Computed values

hexagonal LaCl3 (P63/m), at 4 GPa by r²SCAN => relative volume variation -8.813 %
hexagonal BN (boron nitride) (P$\bar{6}$m2) by GFN1-xTB (tight binding) => V/N 9 Å³ per atom [measured: BN (F-43m): volume = 5.91 Å³/atom (diffraction)]
beta-sodium thioantimonate, [001]–[110] shear strain: +6.75% by MACE-MPA-0+D3(BJ) (machine-learned potential) => E(ε) − E(0) 1.837 meV per atom, tangential stress 0.405 GPa
YAlSe3 (Pm-3m), at 2.5 GPa by PBEsol => electronic DOS in a window of about ±0.2 eV centered on the Fermi energy 0.206 states/eV per atom
Sc4Ga3BN8 (Pm), at 6 GPa by rev-vdW-DF2 => calculated direct band gap 2.354 eV
tetragonal Ag$_4$HfS$_4$ (I$\bar{4}$2m) by PET-OMAD-S (machine-learned potential) => G$_{Hill}$ 17.05 GPa, Hill Young's modulus E$_H$ 46.38 GPa, single-crystal elastic constant C11 94.07 GPa, single-crystal elastic constant C12 45.81 GPa, single-crystal elastic constant C13 42.96 GPa, single-crystal elastic constant C33 60.66 GPa
orthorhombic KScHf$_2$O$_6$ (Amm2) by r²SCAN => direction-averaged hole mass m$_h$ (harmonic mean) 1.754 m_e
tetragonal ordered Cd$_{0.5}$Hg$_{0.5}$Br$_2$ (P$\bar{4}$m2), +0.75% (001) biaxial strain by HSE06@PBE => calculated direct band gap 2.766 eV
spinel cobalt gallate, in the unit cell of MnGa$_2$O$_4$ by vdW-DF-cx => direction-averaged hole mass m$_h$ (harmonic mean) 3.285 m_e, largest on-site spin moment 2.574 μ_B
monoclinic ordered Mg$_{0.5}$Zn$_{0.5}$O (Cm) by PBE => smallest first-neighbour distance of oxygen 1.979 Å, longest O–neighbour distance in the first coordination sphere 2.016 Å
hexagonal ZrN (zirconium nitride) (P6$_3$/mmc), +1.5% (0001) biaxial strain by r²SCAN (remark: doubtful) => ⟨v$_F$⟩ 4.588 10⁵ m/s
tetragonal CuGaTi$_2$S$_6$ (P4/mmm) by PBE => V/N 21 Å³ per atom
hexagonal GeZn$_2$O$_3$ (P6$_3$mc) by MACE-MPA-0 (machine-learned potential) => ΔH$_f$ -1.3 eV/atom
rhombohedral TlBPAs (R3m), -3% (11$\bar{2}$0) biaxial strain by PBEsol => out-of-plane strain normal to (11$\bar{2}$0) 3.071 %
hexagonal RuWCN (P$\bar{6}$m2), pressurized to 9 GPa by PET-OMat-S (machine-learned potential) => V/N 10 Å³ per atom
trigonal ordered In$_{0.75}$Ga$_{0.25}$Te$_{0.25}$Se$_{0.75}$ (P3m1), +1% [11$\bar{2}$0] uniaxial strain by PBE+D3(BJ) => mean transverse strain ε$_{trans}$ -0.282 %
tetragonal Ba$_2$RuTaO$_6$ (P4/mmm) by PW91 (remark: doubtful: it includes the strain energy of another functional's geometry) => ΔH$_f$ -2.6 eV/atom
monoclinic Ni$_3$Cd$_3$Te$_4$ (Pm), -0.8% (010) biaxial strain by PBEsol => electronic DOS in a window of about ±0.2 eV centered on the Fermi energy 0.479 states/eV per atom, E(ε) − E(0) 0.715 meV per atom, mean in-plane stress (negative in compression) -0.643 GPa
orthorhombic ordered SnS$_{0.5}$Se$_{0.5}$ (Pmm2), +0.75% [001] uniaxial strain by PBE => calculated band-gap energy 0.0 eV
cubic K$_2$BiNbO$_6$ (Fm$\bar{3}$m), pressurized to 2 GPa by PBE (remark: doubtful) => direction-averaged hole mass m$_h$ (harmonic mean) 1.491 m_e
tetragonal SrPd$_2$As$_2$ (I4/mmm), +1% (001) biaxial strain by PBEsol (remark: doubtful: the k-mesh, or the interpolation on it, may be too coarse) => electronic DOS in a window of about ±0.2 eV centered on the Fermi energy 0.387 states/eV per atom
CoIn3 (P42/mnm), +1.5% biaxial strain in the (001) plane, other dimensions held by SCAN => electronic DOS in a window of about ±0.4 eV centered on the Fermi energy 0.418 states/eV per atom
Sn2Ge3Si3 (Cm), +1.2% uniaxial strain along [100] by PET-MAD-S 1.6 (machine-learned potential) => V/N 25 Å³ per atom
Ga4SeTe5 (C2/m), on the lattice of Sb4SeTe5 by rev-vdW-DF2 => electronic DOS in a window of about ±0.2 eV centered on the Fermi energy 0.585 states/eV per atom